When Y$_{3}$GeSe$_{2}$ in Immm, #71 is calculated with r2SCAN+rVV10, the K$_{0}$ is 79 GPa. When Rb$_{2}$NiO$_{2}$ in I4/mmm, #139 is calculated with r2SCAN+rVV10, the K$_{0}$ is 32 GPa. We ran DFT (r2SCAN) on La2W3O12 in Pbcn and found that its K$_{0}$ is 33 GPa. Measurements on La2W3O12 (C2/c) find a bulk modulus of 63.4 GPa (powder, diamond-anvil-cell XRD to 6 GPa). We ran DFT (r2SCAN) on C14 HfFe$_{2}$ in P6$_{3}$/mmc, #194 and found that its K$_{0}$ is 150 GPa. We ran DFT (r2SCAN) on Ruddlesden-Popper Sr$_{2}$FeO$_{4}$ and found that its K$_{0}$ is 125 GPa. When defect chalcopyrite CoGa$_{2}$S$_{4}$ is calculated with r2SCAN+rVV10, the K$_{0}$ is 53 GPa. When La$_{3}$ScO$_{6}$ in P2$_{1}$/c, #14 is calculated with DFT (r2SCAN), the K$_{0}$ is 140 GPa. We ran DFT (r2SCAN) on CaIr$_{2}$GaSi in P4/nmm, #129 and found that its K$_{0}$ is 157 GPa. When rhombohedral BiFeO$_{3}$ in R3c, #161 is calculated with DFT (r2SCAN), the K$_{0}$ is 109 GPa. Measurements on it find a bulk modulus of 100 GPa (powder, synchrotron XRD in a diamond anvil cell at room temperature). When C$_{6}$H$_{6}$ON$_{2}$S$_{2}$ in P2$_{1}$/c, #14 is calculated with r2SCAN+rVV10, the K$_{0}$ is 12 GPa. We ran DFT (r2SCAN) on Mn$_{3}$As$_{2}$ in C2/m, #12 and found that its K$_{0}$ is 66 GPa. When triclinic O9S2U in P-1 is calculated with r2SCAN+rVV10, the K$_{0}$ is 35 GPa. When Ba$_{3}$Ti$_{2}$O$_{6}$ in I4/mmm, #139 is calculated with DFT (r2SCAN), the K$_{0}$ is 106 GPa. When cubic perovskite YRh$_{3}$B is calculated with DFT (r2SCAN), the K$_{0}$ is 194 GPa. When CdBe$_{4}$Te$_{5}$ in I$\bar{4}$, #82 is calculated with r2SCAN+rVV10, the K$_{0}$ is 56 GPa. When SbTe in Fm$\bar{3}$m, #225 is calculated with r2SCAN+rVV10, the K$_{0}$ is 58 GPa. When MnFe$_{6}$Ge in Fm$\bar{3}$m, #225 is calculated with DFT (r2SCAN), the K$_{0}$ is 133 GPa. We ran r2SCAN+U on Tb2NiMnO6 in P21/c and found that its K$_{0}$ is 196 GPa. When Cr$_{2}$AlC MAX phase is calculated with DFT (PBEsol), the K$_{0}$ is 203 GPa. When Cr2AlC (P63/mmc) is measured, the bulk modulus is 138 GPa (sound velocities). We ran DFT (r2SCAN) on ZrFe$_{4}$Si$_{2}$ in Pnnm, #58 and found that its K$_{0}$ is 149 GPa. We ran DFT (r2SCAN) on La$_{11}$In$_{8}$Ga$_{12}$ZrO$_{48}$ in F222, #22 and found that its K$_{0}$ is 150 GPa. When MnPt4Zn3 in I4/mmm is calculated with DFT (r2SCAN), the K$_{0}$ is 190 GPa. We ran r2SCAN+rVV10 on Rb$_{4}$SeS in P4/mmm, #123 and found that its K$_{0}$ is 17 GPa. When Cd$_{2}$Sn$_{2}$SbAs$_{3}$ in C2, #5 is calculated with r2SCAN+rVV10, the K$_{0}$ is 54 GPa.